Formula	Symmetry	Case	Functional	Result	measured
NbMo₂Si₆	C222	-	DFT (r2SCAN)	volume 13.7 Å³/atom	-
LiAl₅Sb₄Te₂(102) surface	C2	-	r²SCAN+rVV10	surface energy 0.63 J/m2	-
RhPt6Ge	Fm-3m	-	DFT (r2SCAN)	bulk modulus 252 GPa	-
ordered Mg₀.₄Zn₀.₆Te₀.₂S₀.₈	P1	-	DFT (r2SCAN)	volume 22.5 Å³/atom	-
MgV₂F₁₂	P2₁	-	r²SCAN+U+rVV10	computed least direct gap 3.65 eV	-
Be₈Ge₈BiP₁₅	P1	start: r²SCAN, carriers: holes	G₀W₀@r²SCAN, with spin-orbit coupling where it matters, averaged at 300 K, over all directions	mean hole mass by G0W0 0.41 mₑ	-
D024 TiPd3	P63/mmc	-	DFT (r2SCAN)	shear modulus 89 GPa; Young's modulus 232 GPa	-
Ca4ZnO5	I4	-	r²SCANh	net magnetic moment 0.00 μB/atom	-
Sc₅Pt₂In₄	Pbam	-	DFT (r2SCAN)	bulk modulus 90 GPa	-
PtCu₆Ga(111) surface	Fm3̄m	sites: 1	RPA, on RPBE's structures	adsorption energy of H in the RPA -0.44 eV	-
4H-tin(IV) sulfide	-	-	HSE06+D3	computed band gap 2.00 eV	band gap = 2.22 eV (4-layer polytype, optical absorption)
Co₅Pt₄(411) surface	I4/mmm	-	DFT (r2SCAN)	work function 4.90 eV	-
Pd₃B(112̄0) surface	P6₃22	-	RPBE	adsorption energy of O by RPBE 1.62 eV; adsorption energy of CO by RPBE -0.94 eV; adsorption energy of O less that of CO by RPBE 2.56 eV	-
Ga₂Se₅	C2/m	-	hybrid DFT (HSE06)	computed least direct gap 2.13 eV; computed band gap with spin-orbit coupling 1.72 eV	-
RhPb₂(110) surface	I4/mcm	-	DFT (r2SCAN)	work function 4.02 eV	-
Sr₃Ga₃Ge₂NbO₁₄	P321	-	DFT (PBEsol)	density 5.01 g/cm³; energy above competing phases -13 meV/atom	-
Ba₂GaTaO₆	Fm3̄m	-	DFT (r2SCAN)	density 7.86 g/cm³; energy above competing phases -16 meV/atom; cohesive energy 6.18 eV/atom	-
LiCdAl₃P₄	P4̄3m	-	hybrid DFT (HSE06)	computed band gap 2.36 eV	-
Sn₂SbSe₆	P3̄1m	-	r²SCAN+rVV10	volume 26.6 Å³/atom	-
W₃B₄(110) surface	P4̄m2	-	DFT (r2SCAN)	work function 4.72 eV	-
Ba₂Sr₂Hf₃Nb₄O₁₅	P4/mmm	-	r²SCAN, harmonic	lowest optical phonon at Γ (negative if imaginary) by r2SCAN 42 cm⁻¹; highest phonon at Γ without the LO shift by r2SCAN 777 cm⁻¹; lowest phonon among the waves that double the cell (negative if imaginary) by r2SCAN -92 cm⁻¹; most imaginary phonon (negative, or 0 if there is none) by r2SCAN -92 cm⁻¹; top of the phonon spectrum by r2SCAN 824 cm⁻¹	-
Cs6PdI4	R-3c	-	r²SCAN+rVV10	formation energy -1.25 eV/atom	-
CsSc₃Th₂S₆	P3̄m1	-	DFT (r2SCAN)	formation energy -1.99 eV/atom	-
Cu12Hg5CdIn11BS30	P1	-	r²SCANh	density 5.30 g/cm³	-